First-principles data

Task: estimate the r2SCAN0 result for a N substitutional on O (site 3 of 3) in orthorhombic Ti$_{2}$Ba$_{3}$O$_{7}$ (space group Fmm2) (1 in 14).
Answer: theoretical ε(lowest unoccupied) − ε(highest occupied) 0.000 eV, total magnetic moment per cell 1 Bohr magnetons and largest on-site spin moment 0.724 Bohr magnetons

Task: estimate the SevenNet-l3i5 (machine-learned potential) result for a neutral interstitial F atom in rhombohedral InSc$_{4}$N$_{5}$ (space group R$\bar{3}$m) (30-atom cell, from the pure elements).
Answer: defect formation energy -0.31 eV

Q: What does r2SCAN+D3(BJ)-ATM give for the rhombohedral RbSbF$_{6}$(11$\bar{2}$0) surface (space group R$\bar{3}$) (11.6 Å film)?
A: The E$_{surf}$ is 0.18 J/m2.

Q: What does vdW-DF2 give for a two-dimensional structure of Ga$_{2}$TeSe (remark: doubtful)?
A: The CBM depth below vacuum is 3.69 eV.

Task: estimate the PW91 result for the cubic TlMgLi$_{2}$(110) surface (space group Fm$\bar{3}$m) (7.1 Å film).
Answer: DOS near E$_{F}$ (about ±0.2 eV) 0.361 states/eV per atom

Q: What does GGA-PBE give for a neutral vacant Ti site in rutile (TiO$_{2}$) (24-atom cell)?
A: The theoretical largest eigenvalue gap in the neighborhood of the Fermi level is 1.655 eV and the theoretical ε(lowest unoccupied) − ε(highest occupied) is 0.131 eV.
As measured, undoped TiO2 (rutile, P42/mnm) has a band gap of 3.0 eV (direct).

Q: What does PET-MAD-S 1.6 (machine-learned potential) give for the monoclinic NbTaCN(010) surface (space group Cm) (7.5 Å film)?
A: The E$_{surf}$ is 3.29 J/m2.

Task: estimate the GGA-PBE result for cubic AuRb (space group Pm$\bar{3}$m).
Answer: atomic volume 37.0 Å³ per atom
Measurements on AuRb (Pm-3m) find a volume of 34.41 Å³/atom (293 K, diffraction).